Simulation summary

PBE+D3(BJ) predicts that a (100)-oriented surface of tetragonal Zn5S2Se3 [No. 119] (8.0 Å film) has an electron affinity of 3.8 eV.
MACE-MPA-0 (machine-learned potential) gives Ti substituting for Zr in C16 Zr2Ni [I4/mcm] (1 in 16) a substitution energy of 0.3 eV.
HSE06@PBE predicts that tetragonal TlSbO2 [No. 99] (under -2.25% of biaxial strain in the (001) plane (on the ordered crystal's own axes)) has a theoretical widest gap near the Fermi level of 1.722 eV and a theoretical gap between filled and empty levels of 1.722 eV.
SevenNet-0 (machine-learned potential) predicts that a neutral Ge monovacancy (V_Ge) (site 5 of 9) in trigonal Ge3Si [No. 156] (36-atom cell, Ge-rich) has a defect formation energy of 1.4 eV.
HSEsol predicts that a 2D sheet of monoclinic HfPtSSe3 [No. 8] (4 layers) (remark: doubtful) has an electron affinity of 4.7 eV.
DFT-r2SCAN gives monoclinic Ga2Al2PNSb2 [No. 3] (remark: doubtful: the cell and its end members may not have kept one structure) an energy of mixing from GaAlPSb and GaAlNSb in the P2221 structure of 29.30 meV/atom.
DFT-HSE06 gives a (11-20)-oriented surface of rhombohedral CdHgSeTe [No. 160] (4.5 Å film) an ionization potential of 5.8 eV.
DFT (LDA) gives Ge substituting for Al (Ge_Al) in chalcopyrite AgAlTe2 (1 in 10) (remark: doubtful) a net spin moment of the cell of 0.193 μB and a largest spin moment on one atom of 0.023 μB.
HSEsol gives a (11-20)-oriented surface of trigonal InAl2NP2 [No. 156] (3.7 Å film) an ionization potential of 6.3 eV.
r2SCAN+D3(BJ) predicts that monoclinic Bi5SbTe9 [No. 8] has a theoretical smallest direct gap of 0.625 eV.
r2SCAN+D3(BJ) gives a sheet of Hf2SSe3 [Pm] (3 layers) a mean distance to the nearest neighbour of 2.598 Å, a height between the outermost atoms of 15.48 Å and a mean spacing of the layers of 6.161 Å.
LDA+SOC predicts that a (010)-oriented surface of orthorhombic Ru2Pt [No. 71] (3.8 Å film) has a density of states within about 0.2 eV of the Fermi level of 1.830 states/eV per atom.
DFT-PBE gives monoclinic In5GaP2As4 [No. 6] a theoretical band gap of 0.0 eV.
DFT-PBE gives a (11-20)-oriented surface of rhombohedral GaAlSb2 [No. 160] (13.0 Å film) (remark: doubtful: it includes the strain energy of another functional's geometry) a surface energy of 0.5 J/m².
PBE0@PBE predicts that a (110)-oriented surface of GaSb (8.6 Å film) has an ionization potential of 5.1 eV. In experiments on the (110) surface of GaSb (F-43m), the ionisation energy is 4.91 eV ((110) face).
PET-OMAD-S (machine-learned potential) gives Bi substituting for Ge (Bi_Ge) (4-fold site) in orthorhombic Sn3Ge3N8 [No. 44] (1 in 6) a substitution energy of 1.9 eV.